Zn3MgSe3Te in Amm2, #38, +3% biaxial strain parallel to (001) by DFT (r2SCAN) → strain-induced change in total energy 8.855 meV per atom, average in-plane stress (tensile positive) 1.832 GPa
AuK4HCl2 in P2/m, #10 by PBEsol+D3 (remark: doubtful) → orientationally averaged effective hole mass (harmonic average) 2.693 m_e
ZrSi2 in P6/mmm by hybrid DFT (HSE06) → DOS near E_F (about ±0.2 eV) 0.433 states/eV per atom, Fermi velocity averaged over the Fermi surface 8.739 10⁵ m/s
SmAg2In in I4/mmm by PBEsol+SOC → magnetization M 0.00 μB/atom
SrSnO3 in R-3 by MACE-MPA-0 (machine-learned potential) → atomic volume 15.2 Å³ per atom; vs experimental value: SrSnO3 (Pnma): volume = 13.07 Å³/atom (diffraction)
arsenopyrite-type RuSbTe by vdW-DF3-opt2 (remark: doubtful: it includes the strain energy of another functional's geometry) → formation energy per atom -0.29 eV/atom
Rh5Nb in Cmmm, #65, +2.4% (001) biaxial strain, out-of-plane dimension fixed by LDA (VWN) → DOS near E_F (about ±0.2 eV) 0.916 states/eV per atom
Na2H2ClF3 in Pm, #6, +4.5% (001) biaxial strain, out-of-plane dimension fixed by MACE-MPA-0 (machine-learned potential) → lowest q = 0 optical phonon frequency ν_opt (minus sign if imaginary) 51.42 cm-1
Ag2HgGeTe4 in I-4, +0.75% biaxial strain in the (001) plane by SG4 → lowest q = 0 optical phonon frequency ν_opt (minus sign if imaginary) 18.64 cm-1
Ni3In2Se2 in R-3m, at 8 GPa by DFT (r2SCAN) → ΔV/V -7.641 %
GaB2P2Sb in P3m1, #156 by hybrid DFT (HSE06) → calculated electronic band gap 0.89 eV
LuOs2Al2B in P4/mmm by DFT-PBEsol → K_0 175 GPa
CaCs2Se2 in Ibam, #72 by DFT-PBEsol (remark: without LO-TO splitting) → highest optical phonon frequency at Γ 272 cm-1
HgPtW in P4/nmm, #129 by DFT (r2SCAN) → atomic volume 17.6 Å³ per atom
GaInS2Se in Cmc2_1, #36, -2.25% axial strain along [010] at fixed cross-section by r2SCAN+D3(BJ) → calculated electronic band gap 1.90 eV
B5Bi2As2Sb in R3m, #160 by MACE-MPA-0 (machine-learned potential) → K_0 110 GPa
2H-CuScO2 in P6_3/mmc, #194, P = 5 GPa by DFT-PBEsol → lowest q = 0 optical phonon frequency ν_opt (minus sign if imaginary) 42.45 cm-1, lattice thermal conductivity (κ_xx + κ_yy + κ_zz)/3 at 300 K 12.75 W/m-K, κ_L perpendicular to c at 300 K 12.39 W/m-K, lattice contribution to the c-axis thermal conductivity at 300 K 13.46 W/m-K, mean phonon thermal conductivity κ_ph at 300 K, excluding phonon-isotope scattering 12.86 W/m-K
Mg3HgS3Te in R3m, #160 by DFT (r2SCAN) → atomic volume 25.7 Å³ per atom
Li3Zr3Pd2PtGa3 in Imm2 by PET-OMat-S+D3(BJ) (machine-learned potential) → formation energy per atom -0.75 eV/atom
AlSbO4 in Cmmm by SevenNet-l3i5 (machine-learned potential) → atomic volume 10.5 Å³ per atom
CuAuCs4As2 in C2/m, #12 by AM05 → atomic volume 35.5 Å³ per atom
PbZnSSe in P-6m2, #187 by r2SCAN+rVV10 → average electron effective mass 0.34 m_e
HgPb3Se2Te2 in R3m, #160 by GFN1-xTB (tight binding) → lowest q = 0 optical phonon frequency ν_opt (minus sign if imaginary) 49.81 cm-1
NiYGe in P4/nmm, #129 by DFT (LDA) (remark: doubtful: it includes the strain energy of another functional's geometry) → formation energy per atom -0.81 eV/atom
K3F2Br in Immm, #71, +4.5% [100] uniaxial strain by hybrid DFT (HSE06) → atomic volume 26.5 Å³ per atom
wurtzite GaAs in P6_3mc, #186, +3% biaxial strain parallel to (11-20) by hybrid DFT (HSE06) → calculated electronic band gap 0.65 eV; vs experimental value: unstrained GaAs (zincblende, F-43m): band gap = 1.43 eV
IrZrBa in P4/nmm, #129 by DFT-PBEsol → lowest q = 0 optical phonon frequency ν_opt (minus sign if imaginary) 52.47 cm-1
NiScF6 in R-3, #148 by hybrid DFT (HSE06) → lowest q = 0 optical phonon frequency ν_opt (minus sign if imaginary) 68.43 cm-1
InAs in I4/m by DFT-PBEsol → formation energy per atom 0.08 eV/atom; vs experimental value: InAs (F-43m): formation enthalpy = -58.6 kJ/mol (298 K)
GaAlAs2 in P2/m by GFN1-xTB (tight binding) → atomic volume 24.4 Å³ per atom
Mo2ZrSiC4 in P3m1, #156 by DFT (r2SCAN) (remark: without LO-TO splitting) → highest optical phonon frequency at Γ 765 cm-1
ZnNi6W in P4/mmm, #123, +2% biaxial strain parallel to (001) by DFT-PBEsol (remark: without LO-TO splitting) → highest optical phonon frequency at Γ 281 cm-1